crystal	space group	case	lab value	theory	remark	result
trigonal Nb₃TiSi₂Sn₂	P3m1, #156	-	-	r2SCAN meta-GGA	-	average DOS within approximately ±0.4 eV of the Fermi level 0.492 states/eV per atom
HfZrTi2Si8	Pm	+1.6% biaxial strain in the (100) plane, other dimensions held	-	LAK	-	average DOS within approximately ±0.4 eV of the Fermi level 0.266 states/eV per atom
TiMo3S6Te2	P3m1	-0.8% biaxial strain in the (0001) plane	-	r2SCAN+D3(BJ)	-	average DOS within approximately ±0.4 eV of the Fermi level 0.213 states/eV per atom; E_strain 1.957 meV per atom; average in-plane stress (tensile positive) -1.894 GPa
BaSrCdLaTe4	Imma	Imma order with 50% unlike pairs	-	SG4	doubtful: the average over energy may be far from the value at the Fermi level itself, and can even change the other way	average DOS within approximately ±0.4 eV of the Fermi level 0.472 states/eV per atom
cubic WMo₁₅	Pm3̄m, #221	-	-	MS-PBEl	-	average DOS within approximately ±0.4 eV of the Fermi level 0.628 states/eV per atom
monoclinic Sn₅Se₆	C2/m, #12	-	-	r2SCAN meta-GGA	-	average DOS within approximately ±0.4 eV of the Fermi level 0.381 states/eV per atom
monoclinic NbFe₂Pd₈	C2/m, #12	-	-	DFT (PBEsol)	-	average DOS within approximately ±0.4 eV of the Fermi level 0.794 states/eV per atom; spin polarization near the Fermi level -36.62 %; maximum local spin moment 3.110 Bohr magnetons
Ti2Ru2CoCuAl2	P-4m2	P-4m2 order with 67% unlike pairs	-	r2SCAN+rVV10	-	average DOS within approximately ±0.4 eV of the Fermi level 0.353 states/eV per atom; energy measured from that of the P4̄m2 ordering with an unlike-pair fraction of 100% -22.55 meV per atom
orthorhombic Ba₈Cu₃Au₃Zn₂	Fmm2, #42	ordered, space group Fmm2, 100% unlike pairs	-	HSE06 hybrid DFT	-	average DOS within approximately ±0.4 eV of the Fermi level 0.627 states/eV per atom
YB12	Fm-3m	-	-	DFT (PBEsol)	-	average DOS within approximately ±0.4 eV of the Fermi level 0.076 states/eV per atom; Hill shear modulus 206.5 GPa; polycrystalline Young's modulus (Hill) 474.3 GPa; single-crystal elastic constant C11 436.8 GPa; single-crystal elastic constant C12 118.8 GPa; single-crystal elastic constant C44 246.1 GPa
monoclinic TaNbSi₂P₂	Pm, #6	at the lattice parameters of TaNbAs₂P₂	-	DFT (PBEsol)	doubtful: a control may not isolate what it is meant to, or may not be quite as described	average DOS within approximately ±0.4 eV of the Fermi level 0.475 states/eV per atom
orthorhombic FeCo₁₀Ni	Pmm2, #25	under an applied pressure of 20 GPa	-	DFT (PBEsol)	-	average DOS within approximately ±0.4 eV of the Fermi level 1.147 states/eV per atom; spin polarization near the Fermi level -14.72 %; maximum local spin moment 1.974 Bohr magnetons
tetragonal CsV₂S₂O	P4/mmm, #123	-	-	r2SCAN+SOC	-	average DOS within approximately ±0.4 eV of the Fermi level 0.303 states/eV per atom; maximum local spin moment 2.004 Bohr magnetons; largest magnitude of the atomic orbital moment μL 0.015 Bohr magnetons
orthorhombic Ta₂Pt₂GeSi	Pmc2₁, #26	at the lattice parameters of Ta₂Ni₂GeSi	-	r2SCAN+rVV10	-	average DOS within approximately ±0.4 eV of the Fermi level 0.432 states/eV per atom
orthorhombic TiMo₃Se₆Te₂	Imm2, #44	-	-	r2SCAN+D3(BJ)	-	average DOS within approximately ±0.4 eV of the Fermi level 0.449 states/eV per atom
Y3PS2	C2/m	C2/m order	-	DFT (PBEsol)	-	average DOS within approximately ±0.4 eV of the Fermi level 0.354 states/eV per atom; energy relative to the ordered Immm structure 1.592 meV per atom
monoclinic Mo₂Ru₇Co₃	Pm, #6	+4.5% shear, axes [100] and [010]	-	HSE06 hybrid DFT	-	average DOS within approximately ±0.4 eV of the Fermi level 0.561 states/eV per atom; spin polarization near the Fermi level -4.03 %; maximum local spin moment 2.067 Bohr magnetons
high-temperature V₃O₅	-	-	V3O5 (P2/c): ordered moment 1.28 μB (for V, 1.5 K, neutron powder diffraction)	DFT (PBEsol)	-	average DOS within approximately ±0.4 eV of the Fermi level 0.640 states/eV per atom; spin polarization near the Fermi level 80.88 %; maximum local spin moment 1.662 Bohr magnetons
monoclinic ZrMo₂S₈	C2/m, #12	-	-	rSCAN	-	average DOS within approximately ±0.4 eV of the Fermi level 0.176 states/eV per atom
NbIr	Pmma	-	-	SCAN	-	average DOS within approximately ±0.4 eV of the Fermi level 0.795 states/eV per atom
Co4RhNiAl6	Imm2	+1% uniaxial strain along [001]	-	r2SCAN meta-GGA	-	average DOS within approximately ±0.4 eV of the Fermi level 0.344 states/eV per atom; spin polarization near the Fermi level 37.28 %; maximum local spin moment 0.720 Bohr magnetons
cubic MnCu₄In	F4̄3m, #216	noncollinear tetrahedral spin configuration	MnCu4In (P63mc): ordered moment 4.5 μB (for Mn, at 22 K, by neutron diffraction)	DFT-LDA	-	average DOS within approximately ±0.4 eV of the Fermi level 0.503 states/eV per atom; maximum local spin moment 3.539 Bohr magnetons
orthorhombic Nb₄Mo₂Si₃Ge	Immm, #71	-	-	HSE06 hybrid DFT	-	average DOS within approximately ±0.4 eV of the Fermi level 0.477 states/eV per atom
HfPt4Te10	C2/m	at 3 GPa	-	HSE06+D3(BJ)	-	average DOS within approximately ±0.4 eV of the Fermi level 0.259 states/eV per atom